First-principles data

## CrRu3Si4 (space group R3)
PBEsol results
magnetization M: 0.17 Bohr magnetons per atom

## Sc2TaVO8 (space group I-4), +3% biaxial strain in (001), no Poisson relaxation
r2SCAN results
remark: doubtful
conduction-band effective mass: 3.77 m_e

## L21 Co2FeGe
r2SCAN results
formation enthalpy: -0.23 eV per atom
experiment: formation enthalpy -46.39 kJ/mol, or -0.1202 eV/atom (powder, 298 K, high-temperature direct synthesis calorimetry)

## MoGeO4 (space group Cmmm)
r2SCAN results
magnetization M: 0.00 Bohr magnetons per atom

## NbMo3N4 (space group P-6m2), ε_biax = +1% in the (0001) plane
PBE results
E(ε) − E(0): 3.819 meV/atom
⟨σ_∥⟩ (tension positive): 6.174 GPa

## MoZr4N5 (space group Immm)
PBEsol results
computed bandgap: 0.00 eV

## GeSi2O6 (space group C2), uniaxial [100] strain of +2.4%, laterally clamped
PBE results
average nearest-neighbour interatomic distance: 1.645 Å
distance from silicon to the closest atom in its first coordination shell: 1.627 Å
distance from silicon to the furthest atom in its first coordination sphere: 1.637 Å

## Ag2CuSn (space group Pmm2), ε_biax = +3% in the (010) plane
PBE results
density of electronic states g(E) within roughly 0.2 eV on either side of the Fermi level: 0.296 states/eV per atom
⟨σ_∥⟩ (tension positive): 3.377 GPa

## Ti2SnMoS8 (space group C2/m)
PET-MAD-S 1.6 (machine-learned potential) results
remark: without LO-TO splitting
highest-frequency Γ mode without LO–TO splitting: 385 cm⁻¹

## CdZnSe2 (space group P63mc), +3% biaxial strain in the (0001) plane
r2SCAN results
E(ε) − E(0): 12.97 meV/atom
⟨σ_∥⟩ (tension positive): 2.719 GPa

## GaAlO3 (space group R3m), -0.8% biaxial strain in the (11-20) plane
TASK results
conduction-band effective mass: 0.35 m_e

## Ba2ZrS4 (space group I4/mmm), -1% biaxial strain in the (001) plane
LDA results
lowest optical phonon frequency at Γ (imaginary shown as negative): -89.99 cm⁻¹

## Sc2In2AlN5 (space group R3m), under uniaxial strain of -1.5% in the [0001] direction
LAK results
directionally averaged hole effective mass (harmonic mean): 0.666 m_e

## BaTi2NbO6 (space group R32), at a pressure of 6 GPa
BLYP results
density of electronic states g(E) within roughly 0.2 eV on either side of the Fermi level: 0.809 states/eV per atom

## Cr3AlN (space group Pm-3m), on the lattice of Cr3GaN
PBE results
magnetization M: 0.00 Bohr magnetons per atom

## AgO (space group P42/mmc), ε_biax = +0.75% in the (001) plane
r2SCAN results
lowest optical phonon frequency at Γ (imaginary shown as negative): 116.9 cm⁻¹